vacancy-ordered double perovskite SnRb2Cl6 by DFT (r2SCAN) => cell volume per atom 29.3 Å3/atom; vs experimental value: volume 28.94 Å³/atom (diffraction)